{"formula": "AlN3Ta2", "sg": "Immm, orthorhombic", "case": "at 8 GPa", "xc": "LDA", "density of states N(E) averaged over approximately EF ± 0.2 eV [states/eV per atom]": 0.258}
{"formula": "In2GaAlO6", "sg": "P-6m2", "xc": "vdW-DF-C09", "remark": "doubtful: it includes the strain energy of another functional's geometry", "enthalpy of formation [eV atom⁻¹]": -2.2}
{"formula": "delafossite AgLuO2", "case": "at 1.5 GPa", "xc": "HSEsol", "theoretical energy band gap [eV]": 3.5}
{"formula": "CaMnAsBi", "sg": "I-4m2", "case": "on the lattice of BaMnAsBi", "xc": "r2SCAN", "remark": "doubtful", "density of states N(E) averaged over approximately EF ± 0.2 eV [states/eV per atom]": 0.260}
{"formula": "CoSbS", "sg": "P213", "case": "-1.5% uniaxial strain along [001], other dimensions held", "xc": "LDA", "average electron effective mass [m_e]": 4.29}
{"formula": "B2 cobalt monoaluminide", "xc": "PBEsol", "cell parameter a [angstrom]": 2.823, "crystallographic density Dx [g/cc]": 6.341, "average nearest-neighbor distance [angstrom]": 2.445, "expt.": "a = 2.85 Å (CsCl type), density 6.14 g/cm³ (B2, from lattice parameters)"}
{"formula": "ordered Ta0.5Nb0.5Al3", "sg": "Cmmm, orthorhombic", "case": "(010)-plane biaxial strain: -0.75%", "xc": "MACE-MPA-0 (machine-learned potential)", "wavenumber of the lowest-lying optical phonon at the Brillouin zone centre (negative if imaginary) [cm-1]": 133.2}
{"formula": "Ca2NbO6Sc", "sg": "P4/mmm, tetragonal", "xc": "HSEsol", "theoretical energy band gap [eV]": 2.6}
{"formula": "cinnabar (HgS)", "sg": "P3221", "case": "-2% biaxial strain in the (0001) plane", "xc": "LDA", "hole effective mass (harmonic mean over directions) [m_e]": 0.569, "elastic strain energy [meV atom⁻¹]": 3.645, "average in-plane normal stress (+ tensile, − compressive) [GPa]": -1.235}
{"formula": "NiRu", "sg": "P4/mmm, tetragonal", "xc": "PBEsol", "remark": "without LO-TO splitting", "top zone-centre optical mode [cm-1]": 242}
{"formula": "ordered Zr0.5Ti0.5SnSe4", "sg": "P2/m, monoclinic", "case": "lattice parameters set to ZrTiSn2S8 values", "xc": "optB88-vdW", "density of states N(E) averaged over approximately EF ± 0.4 eV [states/eV per atom]": 0.287}
{"formula": "SnGeTe2", "sg": "R3m", "case": "+2% biaxial strain in the (0001) plane, other dimensions held", "xc": "PBEsol", "average nearest-neighbor distance [angstrom]": 2.974, "shortest Te nearest-neighbour distance [angstrom]": 2.908, "distance from tellurium to the furthest atom in its first coordination sphere [angstrom]": 3.313}
{"formula": "3R-MoSe2", "sg": "R3m", "case": "+1.5% biaxial strain in the (0001) plane, other dimensions held", "xc": "rev-vdW-DF2", "hole effective mass (harmonic mean over directions) [m_e]": 0.888, "elastic strain energy [meV atom⁻¹]": 6.064, "average in-plane normal stress (+ tensile, − compressive) [GPa]": 2.987, "expt.": "MoSe2 (P63/mmc): hole mass 0.6 m_e (monolayer, 80 K, micro-ARPES)"}
{"formula": "GaSbSeTe2", "case": "2D form", "xc": "GLLB-SC", "theoretical energy band gap [eV]": 0.3}
{"formula": "CoNiSi4", "sg": "R-3m", "xc": "PET-OMat-S (machine-learned potential)", "enthalpy of formation [eV atom⁻¹]": -0.4}
{"formula": "rock-salt strontium monoselenide", "case": "(001)-plane biaxial strain: +2%", "xc": "GLLB-SC", "hole effective mass (harmonic mean over directions) [m_e]": 0.538}
{"formula": "alpha-B", "sg": "R-3m", "case": "-2.4% biaxial strain in the (10-10) plane, other dimensions held", "xc": "GW (G0W0 from PBE)", "theoretical energy band gap [eV]": 1.7, "expt.": "unstrained B (β (rhombohedral), R-3m): band gap 1.6 eV"}
{"formula": "MgScYO4", "sg": "Aem2", "case": "at 6 GPa", "xc": "RPBE", "atomic volume [A^3/atom]": 12}
{"formula": "CdInS2Br", "sg": "C2/m", "xc": "PBE", "polycrystalline transverse sound velocity [km s⁻¹]": 1.871, "Debye temperature from elastic constants [K]": 212.5}
{"formula": "AgAsCl6CsRb", "sg": "F-43m, cubic", "xc": "r2SCAN", "enthalpy of formation [eV atom⁻¹]": -1.4}
{"formula": "C2FV3", "sg": "P-4m2, tetragonal", "case": "+2.4% (001) biaxial strain, out-of-plane dimension fixed", "xc": "PBE", "remark": "doubtful", "elastic strain energy [meV atom⁻¹]": 13.97}
{"formula": "Mo2NbSi4Zr", "sg": "Pmmm, orthorhombic", "xc": "PBE", "remark": "doubtful: it includes the strain energy of another functional's geometry", "enthalpy of formation [eV atom⁻¹]": -0.2}
{"formula": "aurous bromide", "sg": "P4_2/ncm, tetragonal", "xc": "PBE0", "theoretical energy band gap [eV]": 2.9}
{"formula": "HfO6VZr", "sg": "P3m1, trigonal", "xc": "r2SCAN", "total magnetic moment per atom [μB per atom]": 0.1}